Q: What does LAK give for VWO₄ in Cmmm, orthorhombic?
A: The net magnetic moment μ is 0.37 μB/atom.

Task: estimate the PBEsol result for Ni₂CoFe in R-3m, rhombohedral.
Answer: net magnetic moment μ 1.38 μB/atom

Task: estimate the r2SCAN result for LiMn in Pm-3m, cubic (constrained to the MnV lattice).
Answer: net magnetic moment μ 1.80 μB/atom

Task: estimate the LDA result for rutile VO₂.
Answer: net magnetic moment μ 0.28 μB/atom

Q: What does r2SCAN give for CuK₂Cl₄ in P4/mmm, tetragonal (constrained to the K₂PdCl₄ lattice)?
A: The net magnetic moment μ is 0.14 μB/atom.

Q: What does PBEsol give for PdNi₃ in Pm-3m, cubic (constrained to the PdPt₃ lattice)?
A: The net magnetic moment μ is 0.63 μB/atom.
In experiments on unstrained Ni0.75Pd0.25 (alloy, Fm-3m), the saturation moment per atom is 0.59 μB.

Q: What does LDA give for Ni in Fm-3m, cubic?
A: The net magnetic moment μ is 0.63 μB/atom.
Measurements on Ni (Fm-3m) find a saturation moment per atom of 0.6 μB (fcc).

Q: What does PBE give for Ag₃Co₃Fe₂ in P4mm, tetragonal (+2.4% uniaxial deformation along [100])?
A: The net magnetic moment μ is 1.33 μB/atom.

Q: What does HSE06 give for PdFe₃Li₃O₈ in R-3m, rhombohedral?
A: The net magnetic moment μ is 1.00 μB/atom.

Task: estimate the PBE result for GaAlCo₂Ag₂O₆ in Pmm2, orthorhombic ((001) in-plane biaxial strain of +2.4%) (remark: not the ground state).
Answer: net magnetic moment μ 0.52 μB/atom

Q: What does r2SCAN give for TiCrN₂ in P4/mmm, tetragonal (under uniaxial strain of +3.6% in the [001] direction, other dimensions fixed)?
A: The net magnetic moment μ is 0.66 μB/atom.

Task: estimate the r2SCAN+rVV10 result for Mn₂STe in P-6m2, hexagonal ([11-20], [0001] shear strain component = +3.6%).
Answer: net magnetic moment μ 0.00 μB/atom